Simulation summary

1. AgNiF3 (space group C2/m, monoclinic): r2SCAN+U (remark: the magnetic order is undecided) magnetic moment per atom 0.40 Bohr magnetons per atom
2. BaMo(PO4)2 (space group C2/m): r2SCAN linear response Weiss temperature from linear-response exchange parameters -11 K; vs observed: Curie-Weiss temperature -111 K (give or take 11, from the magnetic susceptibility, on a polycrystal)
3. GdCo3Si2 (space group P6/mmm): DFT (r2SCAN) theoretical Eg 0.00 eV
4. TlNi2Se2 (space group I4/mmm): r2SCAN+rVV10 atomic volume 19.7 Å^3/atom; vs observed: volume 20.28 Å³/atom (diffraction)
5. ordered Cs0.5K0.5AuCl3 (space group I-4m2, tetragonal): r2SCAN+rVV10 atomic volume 28.3 Å^3/atom
6. romarchite (SnO): DFT-PBE atomic volume 19.0 Å^3/atom; vs observed: volume 17.48 Å³/atom (diffraction)
7. LiCaVO4 (space group Cmcm): r2SCAN+U ρ 3.02 g cm⁻³, formation energy with respect to competing phases 2 meV per atom
8. La2MnAlO6 (space group Pmc21): PBEsol+DMFT at 600 K proportion of states on the magnetic ions at that gap's poorer edge 0.0 %
9. δ-AlO(OH) (space group Pmn21, orthorhombic): DFT-PBE magnetic moment per atom 0.00 Bohr magnetons per atom
10. LuSbO4 (space group C2/c, monoclinic): DFT (r2SCAN) r2SCAN electronic dielectric constant 4.17
11. ordered Ta0.5Nb0.5Ni2 (space group P4/mmm, tetragonal): DFT (r2SCAN) magnetic moment per atom 0.00 Bohr magnetons per atom
12. CoV2O5 (space group C2/c, monoclinic): r2SCAN+U current spin polarization along the optimal direction 0.0 %, maximum altermagnetic splitting ΔE_max 0.00 eV, average AM spin splitting 0.000 eV, energy of the lowest non-altermagnetic order relative to the lowest altermagnetic order -17.3 meV per magnetic atom
13. KCrSe2 (space group R3m, rhombohedral): DFT (r2SCAN) (remark: the magnetic order is undecided) magnetic moment per atom 0.75 Bohr magnetons per atom; vs observed: KCrSe2 (R-3m): saturation moment per atom 0.6825 μB (in a saturating field, 2 K, vibrating-sample magnetometry)
14. CoSbS (space group P213, cubic): DFT (r2SCAN) r2SCAN electronic dielectric constant 20.73
15. RbLuHfO4 (space group Pmc21, orthorhombic): HSEsol magnetic moment per atom 0.00 Bohr magnetons per atom
16. HfMnH7 (space group R3m, rhombohedral): DFT (r2SCAN) ρ 6.52 g cm⁻³, cohesive energy of the solid 3.05 eV atom⁻¹
17. MgZn2P2 (space group P-3m1, trigonal): r2SCAN+rVV10 ρ 4.21 g cm⁻³, formation energy with respect to competing phases -36 meV per atom, cohesive energy of the solid 2.94 eV atom⁻¹
18. Y3ZrRh4 (space group P4/mmm, tetragonal): DFT (r2SCAN) K0 127 GPa
19. Fe3CoN (space group Pm-3m, cubic): DFT (r2SCAN) formation energy -0.02 eV atom⁻¹
20. SrHgSe2 (space group R-3m, rhombohedral): DFT (r2SCAN) formation energy -1.23 eV atom⁻¹
21. dehydrated dioptase (CuSiO3): DFT (r2SCAN) maximum magnetic moment on an individual atom 0.68 Bohr magnetons
22. SrHg(SeO3)2 (space group P21/c): DFT (r2SCAN) magnetic moment per atom 0.00 Bohr magnetons per atom
23. Ta3Ni3B2P (space group P-62m): DFT-PBE theoretical Eg 0.00 eV
24. TlCo2SbO6 (space group R-3, rhombohedral), NSP calculation: r2SCAN+rVV10 ρ 6.79 g cm⁻³, cohesive energy of the solid 4.53 eV atom⁻¹
25. Sr2CoMoO6 (space group P21/c): r2SCAN+U ρ 5.71 g cm⁻³, formation energy with respect to competing phases -27 meV per atom
26. CoTeO4 (space group P-421m, tetragonal): r2SCAN+rVV10 ρ 6.33 g cm⁻³, cohesive energy of the solid 4.33 eV atom⁻¹, density of states at the Fermi level 0.156 per eV per atom
27. krausite (KFe(SO4)2·H2O): r2SCAN+rVV10 magnetic moment per atom 0.00 Bohr magnetons per atom
28. NiCoO2 (space group R-3m, rhombohedral): hybrid DFT (HSE06) theoretical Eg 3.60 eV
29. HgRe2O8 (space group P-3): r2SCAN+rVV10 magnetic moment per atom 0.00 Bohr magnetons per atom
30. Sr5FeCr2O8 (space group Pmmm, orthorhombic): r2SCAN+U ρ 5.16 g cm⁻³
31. Li2Sc2CS2 (space group R-3m, rhombohedral): DFT (r2SCAN) formation energy -1.45 eV atom⁻¹
32. Ba3In3Ge20 (space group Pm-3n, cubic): DFT (r2SCAN) formation energy -0.19 eV atom⁻¹